Computed values

1. T-yttrium tantalate (I4$_{1}$/a, tetragonal): PBEsol energy of formation -3.35 eV per atom [experiment: YTaO4 (M' monoclinic, P2/c): formation enthalpy -2067 kJ/mol (powder, 298 K, oxide melt solution calorimetry with literature oxide enthalpies)]
2. ordered Sn$_{0.125}$Ge$_{0.75}$Si$_{0.125}$ (I-4, tetragonal): PBEsol energy of formation 0.03 eV per atom
3. MgLa$_{3}$Al$_{2}$ (P-3m1, trigonal): SOGGA (remark: doubtful: it includes the strain energy of another functional's geometry) energy of formation -0.24 eV per atom
4. Sr$_{2}$AlGeAs (P2$_{1}$/m, monoclinic): LAK (remark: doubtful: it includes the strain energy of another functional's geometry) energy of formation -0.73 eV per atom
5. Ca2CoMoO6 (I4/m): MS-PBEl (remark: doubtful: it includes the strain energy of another functional's geometry) energy of formation -2.18 eV per atom
6. HfAuCuIn (F-43m, cubic): r2SCAN+SOC (remark: doubtful: it includes the strain energy of another functional's geometry) energy of formation -0.31 eV per atom
7. ordered LuSe$_{0.25}$S$_{0.75}$ (Pm-3m, cubic): PBEsol energy of formation -1.86 eV per atom
8. CdIn$_{4}$Sb$_{4}$S (R3m, rhombohedral): SevenNet-0 (machine-learned potential) energy of formation -0.20 eV per atom
9. Al$_{8}$PNAs$_{2}$Bi$_{2}$Sb$_{2}$ (Pm, monoclinic): PET-OMAD-S (machine-learned potential) energy of formation -0.14 eV per atom
10. Ag$_{2}$Al$_{2}$S$_{3}$Te (C2, monoclinic): LDA energy of formation -0.67 eV per atom
11. HfZr$_{2}$Ga$_{2}$ (P4/mbm, tetragonal): HSE06 (remark: doubtful: it includes the strain energy of another functional's geometry) energy of formation -0.59 eV per atom
12. Pb$_{3}$MgZnSn$_{3}$S$_{8}$ (Cm, monoclinic): LDA (remark: doubtful: it includes the strain energy of another functional's geometry) energy of formation -0.78 eV per atom
13. Mg$_{2}$SnSiP$_{4}$ (I-4, tetragonal): MACE-MPA-0 (machine-learned potential) energy of formation -0.39 eV per atom
14. Ga$_{2}$S$_{3}$ (gallium sesquisulfide) (Cmc2$_{1}$, orthorhombic), atomically thin sheet, 1 layer: r2SCAN+D3(BJ) energy of formation -0.78 eV per atom
15. LaScAl4 (F-43m): LAK energy of formation -0.47 eV per atom
16. AsP$_{3}$Te$_{6}$ (Cm, monoclinic): r2SCAN+D3(BJ) energy of formation 0.14 eV per atom
17. Sr$_{4}$Pd$_{3}$AuZn$_{4}$ (Pm, monoclinic): PBEsol energy of formation -0.53 eV per atom
18. Ge$_{3}$Te$_{4}$ (R-3m, rhombohedral): LDA (remark: doubtful: it includes the strain energy of another functional's geometry) energy of formation -0.05 eV per atom
19. Ni$_{2}$Cu$_{3}$AlIn$_{4}$ (Cm, monoclinic): HSE06 (remark: doubtful: it includes the strain energy of another functional's geometry) energy of formation -0.18 eV per atom
20. MgLaSn (P4/nmm, tetragonal): optB88-vdW energy of formation -0.58 eV per atom
21. ScVFe$_{2}$ (P4/mmm, tetragonal): r2SCAN-L (remark: doubtful: it includes the strain energy of another functional's geometry) energy of formation -0.10 eV per atom
22. BaPdP (I4$_{1}$md, tetragonal): HSE06 (remark: doubtful: it includes the strain energy of another functional's geometry) energy of formation -1.03 eV per atom
23. Mg$_{2}$Pd$_{4}$Pt$_{2}$B (I4/mmm, tetragonal): optB86b-vdW (remark: doubtful: it includes the strain energy of another functional's geometry) energy of formation -0.63 eV per atom
24. Po6Bi5AsSe3 (Cm): r2SCAN+D3(BJ) energy of formation -0.22 eV per atom
25. Hf$_{5}$Ru$_{4}$Zn (P4/mmm, tetragonal): r2SCAN+SOC (remark: doubtful: it includes the strain energy of another functional's geometry) energy of formation -0.74 eV per atom
26. monoclinic lanthanum vanadate: r2SCAN+rVV10 energy of formation -3.32 eV per atom
27. WReSe4 (Pmmn), sheet, 1 layer: PET-OMat-S (machine-learned potential) (remark: doubtful: it includes the strain energy of another functional's geometry) energy of formation -0.35 eV per atom
28. TiNb (Pm-3m, cubic): LDA (remark: doubtful: it includes the strain energy of another functional's geometry) energy of formation 0.08 eV per atom
29. InAl$_{4}$As$_{3}$Sb$_{2}$ (Imm2, orthorhombic): r²SCAN energy of formation -0.41 eV per atom
30. InSn (I4$_{1}$/amd, tetragonal): HSE06 (remark: doubtful: it includes the strain energy of another functional's geometry) energy of formation 0.07 eV per atom
31. MnFeHfSi$_{2}$ (I-4m2, tetragonal): LDA (remark: doubtful: it includes the strain energy of another functional's geometry) energy of formation -0.63 eV per atom
32. Hf$_{2}$NiAsP (P6$_{3}$/mmc, hexagonal): MACE-MPA-0 (machine-learned potential) energy of formation -1.04 eV per atom